First-principles data

Within MACE-MPA-0+D3(BJ) (machine-learned potential), In₄TeSe₂S (P3m1) is found to have an elastic constant C44 of 5.16 GPa.
a (112̄0)-oriented NaAgClBr surface (R3m) (8.3 Å film) was studied in LDA (remark: doubtful: it includes the strain energy of another functional's geometry), where its surface energy equals 0.3 J/m2.
Within PBE+D3(BJ), Sr₂SnSbP₂ (P4mm) (remark: doubtful) is found to have a density of states within about 0.4 eV of the Fermi level of 0.255 states/eV per atom.
Within HSE06@PBE, phosphorus replacing oxygen (PO) in argutite (GeO₂) (under -2% of biaxial strain in the (001) plane, 1 in 16) is found to have a theoretical widest gap near the Fermi level of 1.264 eV, a theoretical gap between filled and empty levels of 1.264 eV, a net spin moment of the cell of 1 μB and a largest spin moment on one atom of 0.304 μB. In the lab, undoped GeO2 (rutile, P42/mnm) shows a band gap of 4.68 eV (10 K, optical absorption).
Within optB86b-vdW, a neutral gallium-site vacancy (VGa) (next to 3 Ga, 4 Ge and 3 Si) in GaSiGe₂ (P1) (32-atom cell, from the pure elements) (remark: doubtful: it includes the strain energy of another functional's geometry) is found to have a formation energy of 0.6 eV.
a (0001)-oriented Hf₃Sb surface (P6₃/mmc) (10.3 Å film) was studied in PBE, where its mean distance to the nearest neighbour equals 3.025 Å, its distance between the film's outermost nuclei equals 8.214 Å and its shortest distance between two atoms equals 2.991 Å.
Within PBE, the (10-10) surface of NiZnSn2 (P-3m1) (3.7 Å film) is found to have a mean distance to the nearest neighbour of 2.561 Å, a distance between the film's outermost nuclei of 1.951 Å and a shortest distance between two atoms of 2.536 Å.
SeS₃ (Im3̄m) was studied in r²SCAN+D4, where its density of states within about 0.4 eV of the Fermi level equals 0.459 states/eV per atom.
Within rev-vdW-DF2, a (100)-oriented Pt₂GeSi surface (Pmma) (7.4 Å film) (remark: doubtful: it includes the strain energy of another functional's geometry) is found to have a surface energy of 0.9 J/m2.
The (0001) surface of HfZr3 (P63/mmc) (7.6 Å film) was studied in PET-MAD-S 1.6 (machine-learned potential), where its surface energy equals 1.9 J/m2.
The (100) surface of LaY3P4 (I4/mmm) (8.7 Å film) was studied in PBE (remark: doubtful), where its density of states within about 0.2 eV of the Fermi level equals 0.050 states/eV per atom.
Within MACE-MPA-0 (machine-learned potential), a (112̄0)-oriented Al₂PSb surface (R3m) (8.3 Å film) is found to have a surface energy of 0.5 J/m2.